DFT-r2SCAN run on NaMn₂Ge₂ (sodium manganese germanide) (I4/mmm) finished: cell volume per atom = 19 Å³/atom
r2SCAN+rVV10 run on alpha′-V₂NaO₅ finished: cell volume per atom = 12 Å³/atom; vs lab value: volume = 12.12 Å³/atom (diffraction)
r2SCAN+rVV10 run on NaNi₂F₆ (sodium nickel fluoride) (C2) finished: cell volume per atom = 12 Å³/atom
DFT-r2SCAN run on EuPdBi intermetallic (Pnma) finished: cell volume per atom = 25 Å³/atom
DFT-r2SCAN run on Li₆CCl₂ (Immm) finished: cell volume per atom = 15 Å³/atom
DFT-PBE run on HfAuGa intermetallic (P-6m2) finished: cell volume per atom = 18 Å³/atom
r2SCAN+D4 run on Hf2S (P63/mmc) finished: cell volume per atom = 19 Å³/atom
DFT-r2SCAN run on ScPt₂Al intermetallic (Pnma) finished: cell volume per atom = 17 Å³/atom